{"compound": "P63/mmc Nb2AlC(0001) on Pnma SrTa2O6(100)", "method": "r2SCAN+rVV10 with HSE06 band edges", "remark": "this method failed a lab check: a barrier's change between two metals on one substrate", "electron barrier [eV]": 0.608, "hole barrier [eV]": 4.20}
{"compound": "hexagonal C (0001)/cubic SrTiO3 (100)", "method": "r2SCAN+rVV10 with HSE06 band edges", "remark": "this method failed a lab check: a barrier's change between two metals on one substrate", "electron barrier [eV]": 0.749, "hole barrier [eV]": 2.59}
{"compound": "Fm-3m Au(111) on Pnma YAlO3(110), fit 3", "method": "r2SCAN+rVV10", "remark": "this method failed a lab check: work of separation", "work of separation [J/m²]": 0.781}
{"compound": "orthorhombic K2PtS2 (011) grown on cubic Ge (111), fit 3", "method": "r2SCAN+rVV10", "work of separation [J/m²]": 0.561, "shortest distance across [Å]": 2.54, "interface dipole [eV]": -2.91}
{"compound": "AlxGa1−xN (x = 0.4375)/AlN interface, coherently strained to (0001)-oriented AlN", "method": "HSE06 + SOC", "remark": "this method failed a lab check: barrier for holes", "hole barrier from the first layer into the second [eV]": 0.476}
{"compound": "1L MoSi2N4/ZrN (100) interface", "method": "r2SCAN+rVV10 with HSE06 band edges", "remark": "this method failed a lab check: a barrier's change between two contacts, against spectra", "electron barrier [eV]": -0.101, "hole barrier [eV]": 2.48}
{"compound": "tetragonal Li2ThPt2 intermetallic", "space_group": "I4/mmm", "method": "DFT-r2SCAN", "density [g/cm³]": 11.10, "energy above competing phases [meV/atom]": 41, "cohesive energy [eV/atom]": 4.95, "states at Fermi level [per eV per atom]": 0.44}
{"compound": "trigonal Mg3Nb6O11 (01-12) grown on cubic InP (110)", "method": "r2SCAN+rVV10", "work of separation [J/m²]": 1.44, "shortest distance across [Å]": 2.27, "interface dipole [eV]": -0.923}
{"compound": "orthorhombic CdGaON", "space_group": "Pca2_1", "method": "an estimate of the branch point (r2SCAN)", "height of the branch point above the valence-band top [eV]": 1.83}
{"compound": "tetragonal MoO2 (101) grown on orthorhombic NiFe2O4 (011) [spinel (111)]", "method": "r2SCAN+rVV10", "remark": "this method failed a lab check: work of separation", "work of separation [J/m²]": 3.05}
{"compound": "I4/mmm In(110) on P4/nmm ZrSiSe(001), fit 2", "method": "r2SCAN+rVV10", "work of separation [J/m²]": 0.519, "shortest distance across [Å]": 2.92, "contact potential [eV]": -0.971}
{"compound": "W (110) [Im-3m] grown on orthorhombic Ca3GeO (110)", "method": "r2SCAN+rVV10", "shortest distance across [Å]": 2.10, "interface dipole [eV]": 2.15}
{"compound": "cubic Co2FeGa intermetallic", "space_group": "Fm-3m", "method": "DFT-r2SCAN", "volume [Å³/atom]": 11.4, "measured": "volume = 11.80 Å³/atom (diffraction)"}
{"compound": "BaZrO3/LaxBi1−xInO3 (x = 0.5) interface, coherently strained to (001)-oriented BaZrO3", "method": "a dielectric-dependent hybrid + SOC", "hole barrier from the first layer into the second [eV]": -0.868, "calculated first layer's gap [eV]": 5.16, "calculated second layer's gap [eV]": 3.92}
{"compound": "hexagonal titanium silicon carbide", "space_group": "P6_3/mmc", "method": "DFT-r2SCAN", "net magnetic moment [μB/atom]": 0.00}
{"compound": "cubic Al (110)/cubic Sc2O3 (110)", "method": "r2SCAN+rVV10 with HSE06 band edges", "remark": "this method failed a lab check: a barrier's change between two metals on one substrate", "electron barrier [eV]": 1.18, "hole barrier [eV]": 4.51}
{"compound": "tetragonal K2HgO2 (110) on top of hexagonal CdS (10-10)", "method": "r2SCAN+rVV10 with HSE06 band edges", "valence offset (film less substrate) [eV]": -0.284, "conduction offset (film less substrate) [eV]": 0.812}
{"compound": "hexagonal Tb (10-11) grown on hexagonal CdSe (10-10)", "method": "r2SCAN+rVV10", "shortest distance across [Å]": 2.76, "interface dipole [eV]": -1.46}
{"compound": "cubic BN (110) on top of InSe (0001) [P-6m2]", "method": "r2SCAN+rVV10 with HSE06 band edges", "valence offset (film less substrate) [eV]": -2.11, "conduction offset (film less substrate) [eV]": 2.58}
{"compound": "orthorhombic NbB (001) grown on monoclinic Y2SiO5 (20-1)", "method": "r2SCAN+rVV10", "shortest distance across [Å]": 2.01, "interface dipole [eV]": 0.755}
{"compound": "cubic AuZn (110) grown on cubic RbHgF3 (110)", "method": "r2SCAN+rVV10", "shortest distance across [Å]": 1.88, "interface dipole [eV]": -0.491}
{"compound": "tetragonal BaTe3 (100) on top of hexagonal MoSe2 (0001)", "method": "r2SCAN+rVV10 with HSE06 band edges", "valence offset (film less substrate) [eV]": -0.413, "conduction offset (film less substrate) [eV]": -0.432}
{"compound": "a-HfO2 with a Ni3Sr metal gate", "method": "r2SCAN with HSE06 band edges", "remark": "a learned potential made the glass; doubtful", "hole barrier [eV]": 4.50}
{"compound": "cubic AuZn (110) grown on rhombohedral BaTiO3 (11-20)", "method": "r2SCAN+rVV10", "remark": "this method failed a lab check: work of separation", "work of separation [J/m²]": 1.17}